Calculated properties

Within r²SCAN+rVV10, harmonic, NaSn₂(AsO₄)₃ (R3̄) (element: Sn) is found to have a r2SCAN-calculated lowest optical vibrational frequency at Γ (minus sign for imaginary modes) of 49 cm⁻¹, a r2SCAN wavenumber of the highest optical mode at Γ excluding the non-analytical term of 998 cm⁻¹, a lowest cell-doubling phonon frequency (r2SCAN, negative if imaginary) of 33 cm⁻¹, a phonon ω_min (r2SCAN, negative if imaginary, else 0) of 0 cm⁻¹, an upper limit of the r2SCAN phonon spectrum of 1021 cm⁻¹ and a r²SCAN mean phonon frequency of 399 cm⁻¹.
InSnF₃ (R3m) was studied in r²SCAN with independent particles and HSE06's gap, where its independent-particle electronic dielectric constant equals 4.18, its spread of the absorption onset energy E_onset between polarisations equals 0.96 eV, its maximum theoretical power conversion efficiency (PCE) of a solar absorber layer 500 nm thick equals 14.0 % and its α at λ = 589 nm equals 0.00 per μm.
MgInCl₃ (R3̄c) was studied in r²SCAN+rVV10 (remark: without LO-TO splitting), where its highest-frequency Γ mode without LO–TO splitting equals 300 cm⁻¹.
AlB2-type MgB2 (P6/mmm) was studied in DFT-r2SCAN, where its magnetic moment equals 0.0 μB per atom.
Within DFT-HSE06, K₂TaO₃(OH) (Cm) is found to have a calculated band-gap energy of 3.8 eV.
Cs4SnSiP4 (C2) was studied in r²SCAN+rVV10, where its E_form equals -0.6 eV/atom.
CsMgH3 (Pm-3m) was studied in DFT-r2SCAN, where its E_form equals -0.3 eV/atom.
Within r²SCAN+rVV10, PtTaTe₅ (Cmcm) is found to have a spin polarization of the current (negative for minority spin) of 0.0 %, a root-mean-square Fermi speed ⟨v_F²⟩^(1/2) of 7.27 10⁵ m/s, a minimum plasma energy ħω_p over all directions of 0.92 eV, a ρ × λ of 40.2 10⁻¹⁶ Ω m², a best-axis resistivity scaling figure of merit ρ_0 × λ of 22.9 10⁻¹⁶ Ω m² and a resistivity times electron mean free path along the axis where the product is largest of 293.4 10⁻¹⁶ Ω m².
Within DFT-r2SCAN, CsPb(CO₃)F (P6̄m2) is found to have a calculated band-gap energy of 4.0 eV. Experiment gives it a band gap of 4.15 eV.
YbClF (P4/nmm) was studied in DFT-r2SCAN, where its E_form equals -3.4 eV/atom.
Within DFT-r2SCAN, MgPb₂P₂ (R3̄m) is found to have a mean atomic volume of 26 Å3/atom.
Pb₂ThGe₂O₈ (C2/m) was studied in r²SCAN+rVV10, where its magnetic moment equals 0.0 μB per atom.
Within r²SCAN+D4, CdCl2-type CdBr2 (R-3m) is found to have a maximum zone-center phonon frequency without the nonanalytic correction of 163 cm⁻¹, a Raman shift of the most intense peak of 147 cm⁻¹, a dS/dΩ of the strongest Raman line with ω > 50 cm⁻¹ of 505.1 10⁻⁹ per cm and steradian, a total Raman scattering efficiency above 50 cm⁻¹ (excluding LO modes) of 744.6 10⁻⁹ per cm and steradian and an area of the strongest Raman peak normalized to the total area above 50 cm⁻¹ (LO phonons omitted) of 68 %.
Within DFT-r2SCAN, niggliite (PtSn) is found to have a solar absorptance of a flat surface of 34 %, a LSPR quality factor −ε′/ε″ (λ = 633 nm) of 0.71, a reflectance (633 nm) of 60 % and a visible light transmission (VLT) at 10 nm film thickness of 34 %.
Within r²SCAN+rVV10, NaLuTe2 (R-3m) is found to have a magnetic moment of 0.0 μB per atom.
Within BEEF-vdW, Hf₄Sn₃B₄ (R3m) (compare: mixture) is found to have a formation energy calculated with the BEEF-vdW functional of -0.630 eV/atom, a BEEF-vdW ensemble standard deviation of the formation energy of 0.133 eV/atom, a spread in the energy relative to the mixture of competing phases of 35 meV atom⁻¹ and a fraction of the ensemble in which it is lower in energy than the mixture of competing phases of 16 %.